formula & symmetry & system & theory & remark & result & experiment \\
\hline
chalcopyrite CuGaTe2 & I-42d & +1.5% uniaxial strain along [100] & HSE & - & calculated minimum vertical band gap 1.292 eV; harmonic mean of the directional hole effective masses 0.212 m_e; strain energy per atom 0.934 meV per atom; uniaxial stress (tension positive) 0.728 GPa & CuGaTe2 (I-42d): hole mass 0.65 m_e (powder, doped, 300 K, density-of-states mass from measured Seebeck and Hall data); unstrained CuGaTe2 (chalcopyrite, I-42d): band gap 1.23 eV \\
trigonal MgHfN$_{2}$ & P3m1 & -1.5% biaxial strain parallel to (11$\bar{2}$0) & HSE & - & calculated minimum vertical band gap 4.452 eV; mean in-plane stress σ$_{∥}$ (positive = tensile) -6.190 GPa & - \\
cubic xenon (Xe) & Im$\bar{3}$m & at p = 1.5 GPa & HSE06+D3 & - & calculated minimum vertical band gap 7.476 eV; 50th-percentile optical transition energy 11.23 eV & Xe (Fm-3m) at ambient pressure: band gap 9.3 eV (exciton series limit in absorption and reflection) \\
ScSb$_{3}$Se$_{4}$Te$_{2}$ & - & 2D form, +1% in-plane uniaxial strain perpendicular to the shortest lattice vector & HSE & - & calculated minimum vertical band gap 1.650 eV & - \\
marcasite FeTe2 & Pnnm & - & WC & doubtful: the gap is so narrow that the bands may be crossed or inverted & calculated minimum vertical band gap 0.565 eV & - \\
monoclinic NaNCO & Cm & at the lattice parameters of AgNCO & DD-r²SCANH & - & calculated minimum vertical band gap 8.575 eV & - \\
rhombohedral Ga$_{2}$Al$_{2}$BAs$_{5}$ & R3m & [0001] axis strained uniaxially by -2.4% & GGA-PBEsol & - & calculated minimum vertical band gap 0.149 eV & - \\
monoclinic Yb$_{2}$CN$_{2}$Cl$_{2}$ & C2/m & - & DD-r²SCANH & 4f levels left out & calculated minimum vertical band gap 7.472 eV & - \\
K2Na3Br5 & C2/m & - & GGA-PBEsol & - & calculated minimum vertical band gap 3.902 eV & - \\
Na2AgTl3S6 & C2/m & +0.75% biaxial strain in the (001) plane & GGA-PBEsol & - & calculated minimum vertical band gap 0.273 eV & - \\
trigonal LaZrNbO$_{6}$ & P$\bar{3}$1c & at the lattice parameters of LaTiNbO$_{6}$ & r²SCAN & - & calculated minimum vertical band gap 4.394 eV & - \\
Zn4SeTe2S & Cm & +1.6% uniaxial strain along [001] & HSE & - & calculated minimum vertical band gap 1.762 eV; harmonic mean of the directional hole effective masses 0.341 m_e; strain energy per atom 1.326 meV per atom; uniaxial stress (tension positive) 1.142 GPa & - \\